Simulation summary

Formula & Space group & Case & Theory & Remark & Result & experiment \\
\hline
TlZr$_3$ & Pm$\bar{3}$n, no. 223 & - & DFT (r2SCAN) & - & volume per atom 22.5 Å³ per atom & - \\
In$_2$O$_3$ & R$\bar{3}$, no. 148 & under +3.6% shear between [0001] and [11$\bar{2}$0] & DFT (r2SCAN) & - & calculated minimum direct energy gap 1.792 eV & unstrained In2O3 (Ia-3): band gap = 2.6 eV \\
Hg$_3$S$_2$Se & P31m, no. 157 & - & Stillinger-Weber (force field) & - & minimum optical phonon frequency ω$_{min}$ at the Γ point (imaginary modes negative) 51.37 1/cm & - \\
Hf$_2$N$_2$O & P2$_1$/m, no. 11 & - & SCAN & doubtful: it includes the strain energy of another functional's geometry & E − E(C2/c) 37.78 meV per atom & - \\
PtSTe$_3$Ti & - & 2D sheet, +1.5% in-plane biaxial strain & DFT-PBE & doubtful & vacuum work function 4.46 eV & - \\
ordered Hf$_{0.5}$Zr$_{0.5}$H$_2$ & R$\bar{3}$m, no. 166 & - & DFT-PBEsol & - & DOS within ~0.4 eV of E$_F$ 0.292 states/eV per atom & - \\
cadmoselite (CdSe) & - & biaxially strained by -0.75% in the (0001) plane & Stillinger-Weber (force field) & - & volume per atom 27.4 Å³ per atom & unstrained CdSe (P63mc): volume = 28.05 Å³/atom (diffraction) \\
CdLi$_3$ & Fm$\bar{3}$m, no. 225 & - & MACE-MPA-0 (machine-learned potential) & - & Voigt–Reuss–Hill shear modulus 11.58 GPa; Young's modulus (Voigt–Reuss–Hill average) 28.81 GPa; elastic modulus C$_{11}$ 23.65 GPa; elastic modulus C$_{12}$ 16.25 GPa; elastic modulus C$_{44}$ 23.66 GPa; Poisson's ratio ν$_H$ in the Hill approximation 0.243 & - \\